crystal; symmetry; case; theory; remark; result; measured
In2Ga2AsP2Sb; P2; (100) in-plane biaxial strain of +2%; DFT-LDA; -; "energy relative to the unstrained cell 5.905 meV/atom; mean in-plane stress, positive in tension 1.848 GPa"; -
In2AlAsSb2; Imm2; -; SevenNet-0+D3(BJ) (machine-learned potential); -; volume 30.5 Å³/atom; -
A15 V3Pt; Pm-3n; (001) in-plane biaxial strain of +0.8%; r2SCAN meta-GGA; -; "density of states within about 0.2 eV of the Fermi level 1.380 states/eV per atom; energy relative to the unstrained cell 2.594 meV/atom; mean in-plane stress, positive in tension 3.725 GPa"; -
NiAs-type BaO; P63/mmc; -1.2% uniaxial strain along [1-100]; HSE06 hybrid DFT; -; "computed smallest direct gap 3.833 eV; energy relative to the unstrained cell 0.716 meV/atom; uniaxial stress, positive in tension -0.936 GPa"; unstrained BaO (NaCl type, Fm-3m): smallest direct gap = 3.98 eV (single crystal, 2 K, direct gap at X point)
Ba-I; -; (001) in-plane biaxial strain of -3%; r²SCAN+D3(BJ)-ATM; -; volume 61.5 Å³/atom; unstrained Ba (Im-3m): volume = 62.50 Å³/atom (5 K, diffraction)
Cd2HgZnSe3S; Pmm2; (001) in-plane biaxial strain of -2.4%; DFT-LDA; -; volume 24.7 Å³/atom; -
Mg2ZnO3; Immm; -; r²SCAN+D3(BJ); -; "lowest optical phonon at the zone centre (negative if imaginary) 167.6 cm⁻¹; mean electronic relative permittivity 3.491; long-wavelength refractive index (mean over directions) 1.868"; -
Ba3In3Ge2SbO14; P321; -; SevenNet-l3i5+D3(BJ) (machine-learned potential); -; volume 16.3 Å³/atom; -
Ta3As; Pm-3n; -; HSEsol; without LO-TO splitting; highest zone-center phonon frequency 246 cm-1; -
K2GeClBr3; Immm; -; DFT (PBEsol); doubtful; "mean electronic relative permittivity 5.200; long-wavelength refractive index (mean over directions) 2.280"; -
YCu2Al3; P6/mmm; -; HSE06 hybrid DFT; -; volume 16.7 Å³/atom; -
Ag2In2SeS3; C2; (001) in-plane biaxial strain of +1.5%; SevenNet-l3i5 (machine-learned potential); without LO-TO splitting; highest zone-center phonon frequency 282 cm-1; -
Ba2MgAs2; Cmc21; -; DD-r²SCANH; -; computed smallest direct gap 1.855 eV; -
RhPb2; Fm-3m; -; HSE06 hybrid DFT; -; volume 23.8 Å³/atom; RhPb2 (I4/mcm): volume = 21.64 Å³/atom (diffraction)
CsHgBrICl; P21/m; -; PBEsol+D3(BJ); -; hole mass (harmonic mean over directions) 1.552 m_e; -
ZrPtSi; Pnma; -; DFT-LDA; -; volume 15.7 Å³/atom; volume = 16.17 Å³/atom (295 K, diffraction)
Fe3Al2Sn; P-3m1; -; r2SCAN meta-GGA; -; net magnetic moment 1.00 μB/atom; -
NbNi2; Fd-3m; -; HSE06 hybrid DFT; -; lowest optical phonon at the zone centre (negative if imaginary) 51.83 cm⁻¹; -
AcKSe2; R-3m; (0001) in-plane biaxial strain of -2%; DFT (PBEsol); -; "energy relative to the unstrained cell 5.994 meV/atom; mean in-plane stress, positive in tension -1.459 GPa"; -
γ-CuI; F-43m; -; DFT-LDA; without LO-TO splitting; highest zone-center phonon frequency 156 cm-1; highest zone-centre phonon = 133 cm⁻¹ (single crystal, 80 K, Raman)
YAgSe2; C2/m; -1% biaxial strain in the (010) plane; DFT-LDA; -; volume 23.9 Å³/atom; -
K2TlGaSe6; Cm; -; DFT (PBEsol); without LO-TO splitting; highest zone-center phonon frequency 196 cm-1; -
Cs2Na2Mg4SbAs3; I4mm; -; r2SCAN meta-GGA; -; "lowest optical phonon at the zone centre (negative if imaginary) 50.36 cm⁻¹; mean electronic relative permittivity 6.230; long-wavelength refractive index (mean over directions) 2.496"; -
CdHg3F8; Pm; -; PBEsol+D3(BJ); -; energy of mixing from HgF2 and CdF2 in the Pnma structure 0.744 meV/atom; -